Calculated properties

* calcium aluminum zirconium oxide (CaAl2ZrO6) in #123, lattice parameters set to SrAl2ZrO6 values: PBEsol mean NN distance 1.985 Å, average distance from the Ca site to its 12 nearest neighbors 2.717 Å
* copper iron aluminum oxide (Cu2FeAlO4) in #164: rigid-ion Morse (force field) volume per atom 10.4 Å³/atom
* niobium tungsten boride (Nb4WB6) in #65: MS0 average DOS within approximately ±0.4 eV of the Fermi level 0.312 states/eV per atom
* Ti-Mn-Rh compound Ti4Mn3Rh in #123: AM05 (remark: doubtful: it includes the strain energy of another functional's geometry) formation enthalpy -0.45 eV atom⁻¹
* Mg2Ta3O8 in C2/m: PBEsol (remark: doubtful: the cell isn't fully relaxed) formation enthalpy -2.65 eV atom⁻¹
* CsMnF6 in R-3m: MS2 spin polarisation in the vicinity of the Fermi level 100 %, maximum local spin moment 1.954 Bohr magnetons
* cubic potassium cadmium trifluoride: PBEsol median photon energy of the optical transitions 12.24 eV
* Ge1 Sn11 in #157: PET-OMat-S (machine-learned potential) volume per atom 35.7 Å³/atom
* 1T-Sc2CCl2 in P-3m1: HSE06+D3(BJ) theoretical E_gap 1.61 eV
* Co-Ni-Ag-Al compound CoNi6AgAl8 in #65: PET-OMat-S (machine-learned potential) min. optical phonon freq. at Γ (imag. as negative) 96.52 cm^-1
* zinc gallium aluminum sulfide (ZnGaAlS4) in #82, pressure: 1 GPa: LDA harmonic mean of the directional hole effective masses 0.459 m0
* chromium dinitride in #187: PBEsol harmonic mean of the directional hole effective masses 0.594 m0, VRH shear modulus G 257.9 GPa, E_VRH 622.0 GPa, stiffness matrix element C11 563.5 GPa, stiffness matrix element C12 168.4 GPa
* Ta2WMoCo8 in P3m1: r2SCAN+rVV10 formation enthalpy -0.04 eV atom⁻¹
* Ag5 F4 I1 in #87, (001) biaxial strain, ε_∥ = +2.25%, ε_⊥ = 0: PBEsol+D3(BJ) theoretical E_g^dir 0.743 eV
* antiperovskite Lu3AlC in Pm-3m, on the lattice of Lu3TlC: SCAN average DOS within approximately ±0.2 eV of the Fermi level 0.136 states/eV per atom
* BiOF in R-3m, at 6 GPa: r²SCAN volume per atom 14.6 Å³/atom; vs expt.: BiOF (P4/nmm) at ambient pressure: volume 14.66 Å³/atom (diffraction)